Q: What does AM05 give for the (11-20) face of rhombohedral Ca<sub>2</sub>PI (space group No. 166) (8.6 Å thick)?
A: The E<sub>vac</sub> − E<sub>VBM</sub> is 3.37 eV.

Task: estimate the GGA-PBE result for neutral As<sub>P</sub> in rhombohedral Al<sub>2</sub>PAs (space group No. 160) (28-atom supercell, referenced to the pure elements).
Answer: formation energy 0.26 eV

Task: estimate the GFN1-xTB (tight binding) result for cubic Al<sub>3</sub>GaP<sub>4</sub> (space group No. 215).
Answer: bulk elastic modulus 64 GPa

Experiment gives undoped Mo2SBr2 (Cmcm) a band gap of 1.64 eV (292 K, scanning tunnelling spectroscopy).
Q: What does LDA give for Cl substituting for Br (2-fold site) in Mo2SBr2 (space group Cmcm) (1 in 12)?
A: The computed largest energy gap near the Fermi level is 0.909 eV and the computed HOMO-LUMO gap is 0.909 eV.

Task: estimate the SCAN result for a sheet of TlGaSeTe (space group R3m) (2 layers) (remark: doubtful).
Answer: EA 3.86 eV

Task: estimate the GGA-PBE result for the (100) face of tetragonal MoGeSi (space group No. 107) (11.5 Å thick).
Answer: mean nearest-neighbour distance 2.607 Å, extent of the slab's atomic coordinates along the surface normal 9.993 Å and shortest interatomic distance d<sub>min</sub> 2.525 Å

Q: What does LDA give for a (110) thin film of sodium bismuthide (ca. 13 Å thick, outermost sodium exchanged for gold)?
A: The work function φ is 3.79 eV.

Task: estimate the GGA-PBEsol result for a neutral F vacancy in Pb2F2ClBr (space group P4mm) (24-atom cell).
Answer: average displacement of first-nearest-neighbor atoms away from the defect site -0.028 Å and maximum displacement of a host atom from its unrelaxed position 0.074 Å

Task: estimate the LDA result for the (010) face of monoclinic VMo<sub>2</sub>GeSi<sub>5</sub> (space group No. 8) (9.0 Å thick) (remark: doubtful: it includes the strain energy of another functional's geometry).
Answer: E<sub>surf</sub> 2.36 J/m^2

Measurements on bulk AgGaSe2 (I-42d) find a band gap of 1.83 eV.
Task: estimate the PBE0@PBE result for the (110) face of chalcopyrite silver gallium selenide (space group No. 122) (8.4 Å thick).
Answer: computed band gap 3.09 eV

Q: What does GGA-PBEsol give for In<sub>Si</sub> in tetragonal Cu<sub>2</sub>HgSiSe<sub>4</sub> (space group No. 82) (1 out of 4)?
A: The energy of substitution is -0.07 eV.

Task: estimate the GGA-PBEsol result for the (111) face of AuCu3-type YSn<sub>3</sub> (space group No. 221) (8.1 Å thick).
Answer: E<sub>surf</sub> 0.54 J/m^2

Q: What does GGA-PBE give for rhombohedral Ge<sub>5</sub>Si<sub>3</sub> (space group No. 160)?
A: The computed largest energy gap near the Fermi level is 0.526 eV and the computed HOMO-LUMO gap is 0.526 eV.

Q: What does EAM (force field) give for the (11-20) face of rhombohedral nickel trialuminide (space group No. 166) (5.6 Å thick)?
A: The E<sub>surf</sub> is 1.31 J/m^2.

Task: estimate the r²SCAN result for rhombohedral CoPtPd<sub>4</sub>Ni<sub>2</sub> (space group No. 160).
Answer: computed band gap 0.00 eV

Q: What does GGA-PBEsol give for a (110) thin film of ScAg (ca. 10 Å thick, outermost scandium exchanged for zinc)?
A: The mean nearest-neighbour distance is 2.765 Å, the geometric thickness (center to center of the outermost atoms) is 7.044 Å and the d<sub>NN</sub> between a substituted site and the rest of the film is 2.735 Å.

Task: estimate the RPBE result for Zr<sub>Sc</sub> (site 1 of 2) in rhombohedral Sc<sub>4</sub>AlN<sub>5</sub> (space group No. 166) (8.33% Zr substitution).
Answer: computed HOMO-LUMO gap 0.000 eV

Task: estimate the GGA-PBEsol result for the (110) face of tetragonal tin diselenide (space group No. 122) (8.2 Å thick).
Answer: E<sub>surf</sub> 0.52 J/m^2

Task: estimate the LDA result for vacancy-ordered double perovskite rubidium hexachloropalladate (space group No. 225).
Answer: computed smallest direct gap 1.113 eV

Q: What does GGA-PBE give for the (010) face of orthorhombic tungsten diphosphide (16.8 Å thick)?
A: The work function φ is 4.92 eV.

Task: estimate the PBE+D4 result for orthorhombic Li<sub>3</sub>PSe<sub>2</sub>S<sub>2</sub> (space group No. 42).
Answer: mean atomic volume 20.6 Å³ per atom

In the lab, InN (F-43m) shows a band gap of 0.61 eV (zincblende, direct).
Q: What does PBE0 give for InN (space group F-43m)?
A: The computed band gap is 1.06 eV.

Experiment gives CdO (Fm-3m) a formation enthalpy of -258.4 kJ/mol, or -1.339 eV/atom (298 K, Kubaschewski thermochemical tables).
Task: estimate the GGA-PBE result for monteponite (cadmium oxide).
Answer: ΔH<sub>f</sub> -0.99 eV atom⁻¹

Q: What does EAM (force field) give for the (111) face of L12 Fe<sub>3</sub>Ni (4.0 Å thick)?
A: The E<sub>surf</sub> is 1.40 J/m^2.